Computed values

monoclinic Si$_4$Ti$_3$Zr (P2$_1$/m) was studied in rSCAN, where its density of states within about 0.4 eV of the Fermi energy equals 0.358 states/eV per atom.
Experimentally, MnTe (P63/mmc) has a band gap of 1.3 eV (roughly, an indirect gap, at liquid-helium temperature, on a bulk sample). Within TPSS, hexagonal MnTe (manganese(II) telluride) (P6$_3$/mmc) (biaxially strained by +3.6% in the (0001) plane, cell otherwise fixed) is found to have a computed energy band gap of 0.0 eV.
Within DFT (PBE), monoclinic CoIr$_2$Ni$_5$Si$_8$ (Pm) (uniaxial [010] strain of +2%) is found to have a density of states within about 0.4 eV of the Fermi energy of 0.318 states/eV per atom, a strain energy E$_s$ of 1.476 meV/atom and a uniaxial tensile stress (negative in compression) of 1.713 GPa.
trigonal Mo$_2$Ti (P$\bar{3}$m1) was studied in MACE-MPA-0 (machine-learned potential), where its C44 equals 99.24 GPa, its VRH Poisson's ratio equals 0.343, its v$_L$ (polycrystal) equals 6.066 km/s, its isotropic aggregate V$_S$ equals 2.963 km/s and its Debye temperature Θ$_D$ from the average sound velocity equals 394.5 K.